LiTiRhPb (F-43m), +0.5% uniaxial strain along [001] | DFT (PBEsol) (remark: without LO-TO splitting) | maximum zone-center phonon frequency (no LO-TO splitting): 387 1/cm
TlAsF₄ (#5) | r2SCAN meta-GGA | formation energy from the elements: -2.16 eV per atom
LiO (#12) | DFT (PBEsol) (remark: without LO-TO splitting) | maximum zone-center phonon frequency (no LO-TO splitting): 880 1/cm; vs expt.: LiO (P63/mmc): highest zone-centre phonon 790 cm⁻¹ (powder, Raman)
Ir3Cu (P4/mmm) | vdW-DF-C09 | DOS within ~0.2 eV of E_F: 0.723 states/eV per atom | mean carrier speed at the Fermi energy: 5.221 10⁵ m/s
Co₂Si₂Ge (#164) | DFT-LDA | formation energy from the elements: -0.44 eV per atom
Y₂MoAl₃ (#166), constrained to the Sc₂MoAl₃ lattice | HSEsol+SOC | calculated band-gap energy: 0.00 eV
MgSnPAs (Cc) | PET-OMat-S (machine-learned potential) | formation energy from the elements: -0.32 eV per atom
Cs₂SeI₄ (#139), +3% biaxial strain in (001), no Poisson relaxation | DD-RSH-CAM | calculated band-gap energy: 3.78 eV
Ge3H12GaN (R3m) | vdW-DF2 | m_e*: 0.45 mₑ
LaScCuSi2 (I-4m2) | r2SCAN-L (remark: doubtful: it includes the strain energy of another functional's geometry) | formation energy from the elements: -0.61 eV per atom
RhAl (#67) | r2SCAN meta-GGA | DOS within ~0.2 eV of E_F: 0.495 states/eV per atom
beta-cristobalite-type GeO2 (I-42d), +3% biaxial strain in the (001) plane | r2SCAN meta-GGA | lowest zone-center optical phonon frequency (negative if imaginary): 148.0 1/cm | κ_l,avg (300 K): 10.81 W/m·K | lattice thermal conductivity perpendicular to the c axis at 300 K: 12.73 W/m·K; vs expt.: GeO2 (P42/mnm): thermal conductivity 52.9 W/(m K) (film, 1100 nm, along c, 300 K, time-domain thermoreflectance)